DFT results

* CoRh2 (space group #62): r²SCAN volume 13.0 Å³/atom
* tetragonal ZrOS (space group P4/nmm), compare: structure: LDA volume in LDA 13.15 Å³ per atom, formation energy in LDA -2.811 eV per atom [observed: ZrOS (P213): volume 15.40 Å³/atom (diffraction)]
* MoCoPd3P5 (space group #4): r2SCAN+rVV10 formation energy -0.46 eV/atom
* SrSn2 (space group #166): PBEsol magnetic moment 0.00 μB/atom
* Bi2NiHfO6 (space group #14): r2SCAN+U+rVV10 (remark: the magnetic order is undecided) largest atomic moment 1.71 μB, lead of parallel spins over the best other order -1 meV per magnetic atom
* D1a WNi4, (110) slab, spin polarization neglected: r²SCAN work function 4.51 eV
* ordered FeSn0.5Ge0.5 (space group #164): r²SCAN density 6.38 g/cm³, energy above competing phases 74 meV/atom, cohesive energy 4.09 eV/atom, states at Fermi level 0.39 per eV per atom
* VGa3Sn (space group #166): r²SCAN magnetic moment 0.00 μB/atom